| Crystal | Space group | Theory | Volume [Å³/atom] | observed |
|---|---|---|---|---|
| tetragonal CoSb₂O₆ | P4₂/mnm, #136 | LAK | 12 | volume 11.14 Å³/atom (diffraction) |
| cubic perovskite ZrBaO₃ | - | SCAN | 15 | volume 14.73 Å³/atom (diffraction) |
| Zn2In2S5 | R3m | BLYP | 25 | volume 22.00 Å³/atom (diffraction) |
| tetragonal VTbO₄ | I4₁/amd, #141 | LAK | 14 | volume 13.44 Å³/atom (diffraction) |
| orthorhombic Mn₃B₄ | Immm, #71 | PET-OMATPES (a learned potential that was trained on r²SCAN), at its own relaxed structure and not DFT's | 8 | volume 8.24 Å³/atom (diffraction) |
| rock-salt LiBr | Fm3̄m, #225 | PBE0 | 21 | volume 20.81 Å³/atom (diffraction) |
| B2 ScRu | Pm-3m | r²SCAN+D3 | 16 | volume 16.43 Å³/atom (diffraction) |
| cubic Fe₃Si | Fm3̄m, #225 | OFR2 | 11 | volume 11.34 Å³/atom (diffraction) |
| SiS2-type BeBr₂ | - | DFT-HSE06 | 34 | volume 26.77 Å³/atom (diffraction) |
| tetragonal NaBH₄ | P4₂/nmc, #137 | LAK | 9 | - |
| orthorhombic TaCaO₂N | Pmc2₁, #26 | vdW-DF-cx | 12 | - |
| tetragonal AgLaSb₂ | P4/nmm, #129 | PBEsol, at 300 K with vibrations, on the crystal relaxed again in that | 26 | - |